Computed values

compound  space group  system  functional  volume [A^3/atom]  experiment
CaCH2S3Cl  C2/m  -  DFT (PBEsol)  18.8  -
pyrochlore Pb2Ta2O7  Fd-3m  -  DFT (PBE)  14.4  -
ZnAl2Se2Te2  C2  -  DFT (PBEsol)  26.9  -
Ga3Al3N5P  P3m1  -  PET-MAD-S 1.6 (machine-learned potential)  12.1  -
Heusler TiCo2Sn  Fm-3m  -  DFT (PBE)  14.1  volume 13.91 Å³/atom (diffraction)
gamma-copper(I) bromide  -  -  PBE+D3  22.5  volume 23.09 Å³/atom (diffraction)
wurtzite aluminum nitride  -  ε_biax = -0.5% in the (0001) plane  DFT (PBE)  10.6  unstrained AlN (P63mc): volume 10.43 Å³/atom (diffraction)
TiSiC2  P3m1  ε_biax = -2.4% in the (0001) plane  DFT-LDA  11.0  -
B27 titanium monosilicide  -  -  DFT (PBEsol)  14.5  -
HfTiWN3  P3m1  -  PET-OMAD-S (machine-learned potential)  10.2  -
Pb6SeTe5  P-3m1  -2% uniaxial strain along [11-20]  DFT (PBEsol)  32.3  -
AuCd-type MoIr  -  -1% axial strain in the [010] direction  SevenNet-0 (machine-learned potential)  15.0  unstrained MoIr (Pmma): volume 14.64 Å³/atom (diffraction)
Ti2NbVO8  Immm  ε_biax = -0.8% in the (010) plane  PET-OMat-S (machine-learned potential)  11.0  -
AlBP2  Amm2  -  PBE+D3(BJ)  18.1  -
InAl2BSb4  P3m1  -  DFT (PBEsol)  27.6  -
TiWTa2  C2/c  -  DFT (PBEsol)  16.7  -
Co3NiPt4  Im-3m  -  DFT (PBE)  13.7  -
antimony(III) telluride (Sb2Te3)  R-3m  ε_biax = -3% in the (0001) plane  DFT-LDA  30.5  unstrained Sb2Te3 (R-3m): volume 31.24 Å³/atom (diffraction)
ordered PbS0.5Se0.5  R-3m  -  PW91  28.9  -
Pb2HfZrO6  P4mm  +0.8% biaxial strain in the (110) plane  DFT (PBEsol)  14.4  -
CoPtCu  P3m1  -  DFT (PBEsol)  12.6  -
AuNi3Sn4  P2/m  -  DFT (PBEsol)  18.0  -
Rb5Ni2FeO6  I-42d  -  PBE+U  20.0  -
Ga3Ti2AlO9  P-3m1  -  MACE-MPA-0 (machine-learned potential)  12.4  -